| formula | symmetry | theory | atomic volume [Å^3/atom] | lab value |
|---|---|---|---|---|
| ZrCuSn2 | P4/nmm | DFT-r2SCAN | 20.1 | - |
| Sr-celsian (SrAl2Si2O8) | C2/c, no. 15 | r2SCAN+rVV10 | 13.4 | - |
| TiTaMo | C2/m, no. 12 | r2SCAN+rVV10 | 16.6 | - |
| LiGaTeS | I212121, no. 24 | DFT-r2SCAN | 24.5 | - |
| BiSb | R3m, no. 160 | rev-vdW-DF2 | 33.6 | - |
| La4GeTe3 | Cmmm, no. 65 | r2SCAN+rVV10 | 33.2 | - |
| BaSrGa4 | P6/mmm, no. 191 | DFT-r2SCAN | 27.2 | - |
| Ca2GeSiN4 | I-42m, no. 121 | DFT-r2SCAN | 13.1 | - |
| Ta8W | I4/mmm, no. 139 | r2SCAN+rVV10 | 17.6 | - |
| YbS2 | Fddd, no. 70 | r2SCAN+D4 | 20.8 | YbS2 (P4/nmm): volume 19.06 Å³/atom (diffraction) |
| Fe3Pd4 | I4/mmm, no. 139 | DFT-r2SCAN | 13.9 | - |
| Fe7Al12 | P-1, no. 2 | DFT-r2SCAN | 13.6 | - |